## Mn5ZnGa2 (I4/mmm)
MACE-MPA-0 (machine-learned potential) results
elastic constant C44: 102.7 GPa
Poisson's ratio (Hill average): 0.289
longitudinal speed of sound in a polycrystal: 5.047 km/s
transverse speed of sound in a polycrystal: 2.748 km/s
elastic Debye temperature: 386.2 K

## ordered ZnSe0.5Te0.5 (I-42d, tetragonal)
PET-MAD-S 1.6+D3(BJ) (machine-learned potential) results
elastic constant C44: 36.78 GPa
Poisson's ratio (Hill average): 0.290
longitudinal speed of sound in a polycrystal: 4.036 km/s
transverse speed of sound in a polycrystal: 2.195 km/s
elastic Debye temperature: 249.3 K

## TaNbInC (P-6m2)
PET-OMat-S (machine-learned potential) results
elastic constant C44: 106.3 GPa
Poisson's ratio (Hill average): 0.245
longitudinal speed of sound in a polycrystal: 5.182 km/s
transverse speed of sound in a polycrystal: 3.010 km/s
elastic Debye temperature: 394.7 K

## Hg3ZnSe4 (I-42m)
r2SCAN results
elastic constant C44: 23.99 GPa
Poisson's ratio (Hill average): 0.360
longitudinal speed of sound in a polycrystal: 3.202 km/s
transverse speed of sound in a polycrystal: 1.499 km/s
elastic Debye temperature: 165.9 K

## ZnRu2Ba3O9 (P-3m1, trigonal)
SevenNet-0 (machine-learned potential) results
elastic constant C44: 38.80 GPa
Poisson's ratio (Hill average): 0.332
longitudinal speed of sound in a polycrystal: 5.238 km/s
transverse speed of sound in a polycrystal: 2.630 km/s
elastic Debye temperature: 366.9 K
experiment: ZnRu2Ba3O9 (P63/mmc): Debye temperature 390 K (polycrystal, calorimetric, heat capacity)

## half-Heusler RhTiSb
PBEsol results
elastic constant C44: 64.97 GPa
Poisson's ratio (Hill average): 0.330
longitudinal speed of sound in a polycrystal: 5.415 km/s
transverse speed of sound in a polycrystal: 2.730 km/s
elastic Debye temperature: 343.9 K

## SrCaPt6Ga4 (P6/mmm)
PBEsol results
elastic constant C44: 64.40 GPa
highest zone-centre vibration of the computed cell: 274.1 cm⁻¹
energy of mixing from SrPt3Ga2 and CaPt3Ga2 in the P6/mmm structure: 0.913 meV/atom
Poisson's ratio (Hill average): 0.290
longitudinal speed of sound in a polycrystal: 4.469 km/s
transverse speed of sound in a polycrystal: 2.430 km/s

## InSiS3 (P-31m, trigonal)
HSE06+D3 results
elastic constant C44: 3.29 GPa
Poisson's ratio (Hill average): 0.268

## NiGeO3 (R-3)
PBEsol results
elastic constant C44: 89.20 GPa
largest spin moment on one atom: 1.568 μB
Poisson's ratio (Hill average): 0.301
longitudinal speed of sound in a polycrystal: 7.362 km/s
transverse speed of sound in a polycrystal: 3.924 km/s
elastic Debye temperature: 615.0 K

## chalcopyrite copper indium sulfide
r2SCAN results
elastic constant C44: 39.76 GPa
Poisson's ratio (Hill average): 0.335
longitudinal speed of sound in a polycrystal: 4.813 km/s
transverse speed of sound in a polycrystal: 2.396 km/s
elastic Debye temperature: 289.1 K
experiment: Debye temperature 264 K (chalcopyrite)

## ordered Mg0.2Cd0.4Hg0.4S (I-4m2, tetragonal)
PET-OMat-S (machine-learned potential) results
elastic constant C44: 25.47 GPa
Poisson's ratio (Hill average): 0.351
longitudinal speed of sound in a polycrystal: 3.798 km/s
transverse speed of sound in a polycrystal: 1.821 km/s
elastic Debye temperature: 206.3 K

## Fr2HCl (R-3m, rhombohedral)
PET-MAD-S 1.6 (machine-learned potential) results
elastic constant C44: 6.42 GPa
Poisson's ratio (Hill average): 0.271
longitudinal speed of sound in a polycrystal: 1.969 km/s
transverse speed of sound in a polycrystal: 1.103 km/s
elastic Debye temperature: 109.2 K

## CaSrGe (P-62m, hexagonal)
PBEsol results
elastic constant C44: 30.47 GPa
Poisson's ratio (Hill average): 0.216
longitudinal speed of sound in a polycrystal: 4.297 km/s
transverse speed of sound in a polycrystal: 2.586 km/s
elastic Debye temperature: 274.8 K

## t-lanthanum vanadate
PBEsol results
elastic constant C44: 34.23 GPa
Poisson's ratio (Hill average): 0.363
longitudinal speed of sound in a polycrystal: 5.864 km/s
transverse speed of sound in a polycrystal: 2.720 km/s
elastic Debye temperature: 370.1 K

## MgRh2Al (P4/mmm)
PET-OMAD-S (machine-learned potential) results
elastic constant C44: 90.62 GPa
Poisson's ratio (Hill average): 0.261
longitudinal speed of sound in a polycrystal: 5.849 km/s
transverse speed of sound in a polycrystal: 3.327 km/s
elastic Debye temperature: 458.7 K

## alpha-rubidium azide
HSE06 results
elastic constant C44: 7.63 GPa
Poisson's ratio (Hill average): 0.270
longitudinal speed of sound in a polycrystal: 3.373 km/s
transverse speed of sound in a polycrystal: 1.893 km/s
elastic Debye temperature: 233.8 K

## Ba2In6Sn (P-3m1)
PET-OMat-S (machine-learned potential) results
elastic constant C44: 14.29 GPa
Poisson's ratio (Hill average): 0.320
longitudinal speed of sound in a polycrystal: 2.792 km/s
transverse speed of sound in a polycrystal: 1.435 km/s
elastic Debye temperature: 151.6 K

## Al2Se2Te (I41md)
PBEsol results
elastic constant C44: 18.35 GPa
Poisson's ratio (Hill average): 0.216
longitudinal speed of sound in a polycrystal: 3.382 km/s
transverse speed of sound in a polycrystal: 2.035 km/s
elastic Debye temperature: 220.8 K

## Al2V3Ti5N6 (P3m1, trigonal)
PET-OMat-S (machine-learned potential) results
elastic constant C44: 143.3 GPa
Poisson's ratio (Hill average): 0.233

## Fe2Co2Ni (I4mm)
PET-OMat-S (machine-learned potential) results
elastic constant C44: 85.75 GPa
Poisson's ratio (Hill average): 0.349
longitudinal speed of sound in a polycrystal: 5.056 km/s
transverse speed of sound in a polycrystal: 2.434 km/s
elastic Debye temperature: 364.5 K

## ordered ZnSn0.5Ge0.5P2 (I-4, tetragonal)
PET-OMAD-S (machine-learned potential) results
elastic constant C44: 53.37 GPa
Poisson's ratio (Hill average): 0.270
longitudinal speed of sound in a polycrystal: 5.419 km/s
transverse speed of sound in a polycrystal: 3.044 km/s
elastic Debye temperature: 365.7 K

## Al2Pd4YCa (P-6m2, hexagonal)
SevenNet-0 (machine-learned potential) results
elastic constant C44: 28.43 GPa
Poisson's ratio (Hill average): 0.349
longitudinal speed of sound in a polycrystal: 4.318 km/s
transverse speed of sound in a polycrystal: 2.082 km/s
elastic Debye temperature: 259.8 K

## Ta2NbW5 (I4/mmm)
PET-MAD-S 1.6 (machine-learned potential) results
elastic constant C44: 88.66 GPa
Poisson's ratio (Hill average): 0.309
longitudinal speed of sound in a polycrystal: 4.205 km/s
transverse speed of sound in a polycrystal: 2.211 km/s
elastic Debye temperature: 288.3 K

## Al2ZnPtCa (I4mm, tetragonal)
SevenNet-l3i5 (machine-learned potential) results
elastic constant C44: 25.37 GPa
Poisson's ratio (Hill average): 0.379
longitudinal speed of sound in a polycrystal: 4.171 km/s
transverse speed of sound in a polycrystal: 1.840 km/s
elastic Debye temperature: 229.3 K